First-principles data

r2SCAN predicts that alpha-boron suboxide has a ΔH_f of -0.75 eV/atom.
When BeO (P63mc) is measured, the formation enthalpy is -611 kJ/mol (from combustion enthalpy of the element). r2SCAN gives wurtzite BeO (P63mc) a ΔH_f of -2.98 eV/atom.
r2SCAN+rVV10 predicts that CrSiSe3 (R-3) has a ΔH_f of -0.67 eV/atom.
r2SCAN+U gives trigonal Fe4SrBaO8 (P-31m) a ΔH_f of -2.17 eV/atom.
Experiment gives Ga2Y (P6/mmm) a formation enthalpy of -204 kJ/mol (give or take 0.024, by direct synthesis calorimetry). PBEsol gives hexagonal Ga2Y (P6/mmm) a ΔH_f of -0.72 eV/atom.
r2SCAN+rVV10 gives spinel Rh2MgO4 a ΔH_f of -1.53 eV/atom.
r2SCAN+rVV10 gives monoclinic ZnAuLaAs2 (Cm) a ΔH_f of -0.81 eV/atom.
r2SCAN gives La2Zr2N3 (C2/m) a ΔH_f of -1.50 eV/atom.
r2SCAN+rVV10 gives orthorhombic Y4TeS2 (Cmcm) a ΔH_f of -1.74 eV/atom.
r2SCAN predicts that monoclinic Ag2SiS3 (P21/c) has a ΔH_f of -0.47 eV/atom.
r2SCAN predicts that cubic Cu3Ti3O (Fd-3m) has a ΔH_f of -0.91 eV/atom.
r2SCAN gives monoclinic Cs2SiB4O9 (C2) a ΔH_f of -2.66 eV/atom.